AuScGe [P6$_{3}$mc] (-0.5% strain applied along the [11$\bar{2}$0] axis) was studied in r2SCAN, where its volume equals 19 Å³ per atom. In the lab, unstrained AuScGe (P63mc) shows a volume of 18.34 Å³/atom (diffraction).
Within SCAN+rVV10, AlGaTlP$_{3}$ [P3m1] is found to have a formation energy of -0.3 eV per atom.